{"formula": "FeBa₂SbO₆", "sg": "Fm3̄m", "xc": "DFT-PBEsol", "remark": "not the ground state", "enthalpy of formation [eV/atom]": -2.13}
{"formula": "RuZn₃", "sg": "P6₃/mmc", "xc": "DFT-r2SCAN", "ρph(300 K) in the ab plane [μΩ-cm]": 36.38, "phonon-induced electrical resistivity in the c direction at 300 K [μΩ-cm]": 14.76, "EPC constant λ": 0.523, "electronic MFP λe (T = 300 K) [nm]": 6.647}
{"formula": "ordered CdS₀.₈Se₀.₂", "sg": "Cm", "xc": "WC", "theoretical bandgap energy [eV]": 0.95}
{"formula": "V₂CaO₄", "sg": "Fd3̄m", "xc": "TASK", "maximum local spin moment [Bohr magnetons]": 2.013, "experiment": "V2CaO4 (monoclinic distorted CaFe2O4-type, P21/c): ordered moment 1.01 μB (single crystal, for V, 6 K, single-crystal neutron diffraction)"}
{"formula": "RhMgTlI₆", "sg": "P312", "xc": "PET-MAD-S 1.6 (machine-learned potential)", "volume per atom [Å^3/atom]": 39.1}
{"formula": "PtTl₂F₆", "sg": "Fm3̄m", "xc": "DFT-HSE06", "enthalpy of formation [eV/atom]": -1.75}
{"formula": "AlSiCN", "sg": "P3m1", "case": "+2.4% biaxial strain in the (0001) plane, other dimensions held", "xc": "WC", "theoretical minimum vertical band gap [eV]": 3.801}
{"formula": "thallium arsenic selenide", "sg": "R3m", "case": "under an applied pressure of 0.5 GPa", "xc": "DFT-HSE06", "theoretical bandgap energy [eV]": 1.26, "experiment": "Tl3AsSe3 (R3m) at ambient pressure: band gap 1.3 eV"}
{"formula": "Cs3LiMoWO8", "sg": "P3m1", "xc": "rSCAN", "remark": "doubtful: it includes the strain energy of another functional's geometry", "enthalpy of formation [eV/atom]": -2.30}
{"formula": "Al₃Pt₂", "sg": "P3̄m1", "xc": "r2SCAN+D3(BJ)", "volume per atom [Å^3/atom]": 15.7}
{"formula": "SnCoLa₃", "sg": "Pm3̄m", "case": "+0.8% equibiaxial strain in (111)", "xc": "DFT-HSE06", "remark": "without LO-TO splitting", "top zone-centre optical mode [cm^-1]": 123}
{"formula": "ZnBeTe₂", "sg": "R3m", "case": "biaxially strained by +4.5% in the (0001) plane, cell otherwise fixed", "xc": "DFT-r2SCAN", "total energy per atom referenced to zero strain [meV per atom]": 38.20, "average in-plane stress (σxx + σyy)/2 (tensile > 0) [GPa]": 4.848}
{"formula": "Al₆Zn₂Rh", "sg": "P6̄2m", "xc": "DFT-PBEsol", "remark": "doubtful", "average DOS within approximately ±0.2 eV of the Fermi level [states/eV per atom]": 0.365}
{"formula": "Pd₂ZrO₆", "sg": "P3̄1m", "case": "-1% uniaxial deformation along [11̄00]", "xc": "ωB97X", "theoretical minimum vertical band gap [eV]": 7.812}
{"formula": "Ga₂Lu₂SiGe₃O₁₄", "sg": "C2/m", "xc": "WC", "remark": "doubtful: it includes the strain energy of another functional's geometry", "enthalpy of formation [eV/atom]": -2.28}
{"formula": "AuAgSr₂O₄", "sg": "C2/m", "case": "-0.5% equibiaxial strain in (100)", "xc": "DFT-HSE06", "remark": "without LO-TO splitting", "top zone-centre optical mode [cm^-1]": 568}
{"formula": "IrZnNaH₆", "sg": "F4̄3m", "xc": "DFT-r2SCAN", "remark": "without LO-TO splitting", "top zone-centre optical mode [cm^-1]": 2184}
{"formula": "Zr2TaRu6Sn3", "sg": "Cmmm", "xc": "DFT-PBEsol", "volume per atom [Å^3/atom]": 16.4}
{"formula": "Ti3Si4C7", "sg": "R3m", "case": "-1% biaxial strain in the (10-10) plane", "xc": "DD-r2SCANH", "theoretical bandgap energy [eV]": 1.47}
{"formula": "Na₂KCsSe₂", "sg": "P4mm", "xc": "PET-OMat-S (machine-learned potential)", "volume per atom [Å^3/atom]": 32.6}
{"formula": "NbIr", "sg": "Cmmm", "xc": "DFT-r2SCAN", "average DOS within approximately ±0.2 eV of the Fermi level [states/eV per atom]": 0.760, "avg. Fermi velocity vF [10⁵ m/s]": 4.413}
{"formula": "MoHfN", "sg": "P4/nmm", "xc": "OFR2", "volume per atom [Å^3/atom]": 12.9}
{"formula": "1T-titanium diselenide", "xc": "DFT (LDA)", "average DOS within approximately ±0.2 eV of the Fermi level [states/eV per atom]": 0.349, "avg. Fermi velocity vF [10⁵ m/s]": 4.426}
{"formula": "Si₅C₃", "sg": "I4̄2m", "case": "+3% strain along the [001] axis, no transverse cell relaxation", "xc": "DFT-HSE06", "theoretical minimum vertical band gap [eV]": 1.033}
{"formula": "10H-silicon carbide", "sg": "P3m1", "case": "+1% strain along the [0001] axis, no transverse cell relaxation", "xc": "DFT-HSE06", "theoretical bandgap energy [eV]": 2.89, "experiment": "unstrained SiC (4H, P63mc): band gap 3.26 eV (below 5 K)"}
{"formula": "CuZrHf", "sg": "I4mm", "xc": "TM", "average DOS within approximately ±0.2 eV of the Fermi level [states/eV per atom]": 0.553, "avg. Fermi velocity vF [10⁵ m/s]": 3.684}
{"formula": "HgAg₂Br₂I₂", "sg": "P1", "xc": "DFT-HSE06", "enthalpy of formation [eV/atom]": -0.54}
{"formula": "InGaAsBi", "sg": "P-4m2", "xc": "DFT-PBEsol", "volume per atom [Å^3/atom]": 29.8}
{"formula": "SnLa₂SrO₆", "sg": "R3̄", "xc": "DFT-HSE06", "theoretical bandgap energy [eV]": 5.35}
{"formula": "SnCuLa", "sg": "P6₃mc", "xc": "DFT-HSE06", "remark": "doubtful", "enthalpy of formation [eV/atom]": -0.73}
{"formula": "CsHSe", "sg": "P2₁/m", "xc": "SG4", "theoretical bandgap energy [eV]": 2.72}
{"formula": "Ag₂KCsO₄", "sg": "C2", "case": "biaxially strained by -3% in the (001) plane, cell otherwise fixed", "xc": "DFT-PBEsol", "lowest Γ-point phonon frequency excluding acoustic modes (imaginary reported as negative) [cm^-1]": 59.07, "mean electronic dielectric constant ε∞": 4.039, "orientationally averaged refractive index in the long-wavelength limit": 2.010}